First-principles data

r2SCAN meta-GGA run on β-SrSi2, Zr atom occupying a Sr lattice site (ZrSr), 1 in every 10 substituted finished: lattice constant a = 4.410 Å, lattice constant c = 13.66 Å, mean distance from the doped site to its 12 nearest neighbours = 3.152 Å, change in volume per atom = -2.778 %
r2SCAN meta-GGA run on Sr2CaPd3Sb4 (space group C222), In substituting for Pd (8-fold site), 1 in 9 finished: lattice constant a = 6.637 Å, lattice constant b = 6.629 Å, lattice constant c = 11.89 Å, mean distance from the doped site to its 8 nearest neighbours = 3.221 Å, change in volume per atom = 2.039 %
r2SCAN meta-GGA run on NbW4Mo (space group C2/m, #12), Zr atom occupying a W lattice site (ZrW) (next to 2 Mo, 1 Nb and 5 W), 1 in every 24 substituted finished: lattice constant a = 9.567 Å, lattice constant b = 4.526 Å, lattice constant c = 5.512 Å, mean distance from the doped site to its 8 nearest neighbours = 2.819 Å, change in volume per atom = 0.882 %
r2SCAN meta-GGA run on Cu3PSSe3 (space group Cm, #8) finished: lattice constant a = 7.631 Å, lattice constant b = 7.700 Å, lattice constant c = 6.523 Å
r2SCAN meta-GGA run on Sc5InN6 (space group Pmmm, #47), As atom occupying a N lattice site (AsN) (site 2 of 4), 1 in every 12 substituted finished: lattice constant a = 3.317 Å, lattice constant b = 4.452 Å, lattice constant c = 10.24 Å, mean distance from the doped site to its 6 nearest neighbours = 2.658 Å, change in volume per atom = 8.735 %
r2SCAN meta-GGA run on Fr2KAlCl6 (space group Fm-3m, #225), Na atom occupying a K lattice site (NaK), 1 in every 4 substituted finished: lattice constant a = 10.62 Å, mean distance from the doped site to its 6 nearest neighbours = 2.914 Å, change in volume per atom = -2.205 %
r2SCAN meta-GGA run on Rb3PtO4 (space group I4/mmm, #139) finished: lattice constant a = 6.555 Å, lattice constant c = 7.304 Å
r2SCAN meta-GGA run on ordered InAs0.5Sb0.5 (space group P4/nmm, #129) finished: lattice constant a = 5.740 Å, lattice constant c = 6.528 Å, density = 6.583 g/cm³, mean distance to the nearest neighbour = 2.799 Å, shortest distance between two atoms = 2.645 Å
r2SCAN meta-GGA run on TiHfNbC3 (space group I4mm, #107) finished: lattice constant a = 3.182 Å, lattice constant c = 13.42 Å, density = 8.681 g/cm³, mean distance to the nearest neighbour = 2.188 Å, shortest distance between two atoms = 2.153 Å
DFT (PBEsol) run on grattarolaite (Fe3PO7), F atom occupying an O lattice site (FO) (3-fold site), dopant: F, 7.14% (remark: not the ground state) finished: lattice constant a = 7.928 Å, lattice constant c = 7.058 Å, mean distance from the doped site to its 3 nearest neighbours = 2.094 Å, change in volume per atom = -1.816 %
r2SCAN meta-GGA run on CsCl-type PdAl, Mn atom occupying a Pd lattice site (MnPd), 1 in every 16 substituted finished: lattice constant a = 3.042 Å, mean distance from the doped site to its 8 nearest neighbours = 2.563 Å, change in volume per atom = -0.984 %
r2SCAN meta-GGA run on Hf2S (space group P63/mmc, #194) finished: lattice constant a = 3.375 Å, lattice constant c = 11.71 Å [observed: a = 3.37, c = 11.79 Å (X-ray diffraction)]
r2SCAN meta-GGA run on zinc blende InAs, Hf atom occupying an In lattice site (HfIn), 1 in every 27 substituted finished: lattice constant a = 6.120 Å, mean distance from the doped site to its 4 nearest neighbours = 2.600 Å, change in volume per atom = 0.610 %
r2SCAN meta-GGA run on Sc4Te4Se (space group C2/m, #12), I atom occupying a Te lattice site (ITe) (5-fold site), 1 in every 12 substituted finished: lattice constant a = 13.61 Å, lattice constant b = 4.067 Å, lattice constant c = 10.02 Å, mean distance from the doped site to its 5 nearest neighbours = 3.102 Å, change in volume per atom = 0.503 %
HSE06 hybrid DFT run on chalcopyrite ZnSiAs2, Ti atom occupying a Si lattice site (TiSi), dopant: Ti, 25% finished: lattice constant a = 5.642 Å, lattice constant c = 11.10 Å, mean distance from the doped site to its 4 nearest neighbours = 2.450 Å, change in volume per atom = 2.280 %
HSE06 hybrid DFT run on CsCaInBr6 (space group P312), K substituting for Cs, 1 in 6 finished: lattice constant a = 7.314 Å, lattice constant c = 7.980 Å, mean distance from the doped site to its 6 nearest neighbours = 3.548 Å, change in volume per atom = -1.664 %
r2SCAN meta-GGA run on Sn2GeSi9 (space group Pmm2) finished: lattice constant a = 3.989 Å, lattice constant b = 3.992 Å, lattice constant c = 16.99 Å
rev-vdW-DF2 run on NbWSe2Te2 (space group P3m1), V substituting for Nb (next to 3 Se and 3 Te), 16.7% V finished: lattice constant a = 3.481 Å, lattice constant c = 26.98 Å, mean distance from the doped site to its 6 nearest neighbours = 2.625 Å, change in volume per atom = -0.556 %
r2SCAN meta-GGA run on Ti3Ge (space group Pm-3n, #223), Sb atom occupying a Ge lattice site (SbGe), 1 in every 8 substituted finished: lattice constant a = 5.055 Å, mean distance from the doped site to its 12 nearest neighbours = 2.892 Å, change in volume per atom = 1.325 %
DFT (PBEsol) run on PtAg (space group Pmmn, #59) finished: lattice constant a = 2.788 Å, lattice constant b = 4.691 Å, lattice constant c = 4.823 Å, density = 15.95 g/cm³, mean distance to the nearest neighbour = 2.745 Å, shortest distance between two atoms = 2.741 Å
r2SCAN meta-GGA run on NaBiTi2O6 (space group R3, #146) finished: lattice constant a = 5.465 Å, lattice constant c = 13.62 Å
r2SCAN meta-GGA run on Ga3N2P (space group P31m, #157), C atom occupying a N lattice site (CN) (site 2 of 2), 1 in every 12 substituted finished: lattice constant a = 5.894 Å, lattice constant c = 5.626 Å, mean distance from the doped site to its 4 nearest neighbours = 1.955 Å, change in volume per atom = 0.313 %
r2SCAN meta-GGA run on Y3GeTe2 (space group C2/m), Lu substituting for Y (site 2 of 2), 1 in 18 finished: lattice constant a = 7.428 Å, lattice constant b = 12.85 Å, lattice constant c = 7.506 Å, mean distance from the doped site to its 6 nearest neighbours = 3.026 Å, change in volume per atom = -0.320 %
r2SCAN meta-GGA run on K3GeSe3 (space group C2/m, #12), Pb atom occupying a Ge lattice site (PbGe), 1 in every 4 substituted finished: lattice constant a = 9.147 Å, lattice constant b = 13.03 Å, lattice constant c = 8.593 Å, mean distance from the doped site to its 4 nearest neighbours = 2.661 Å, change in volume per atom = 2.941 %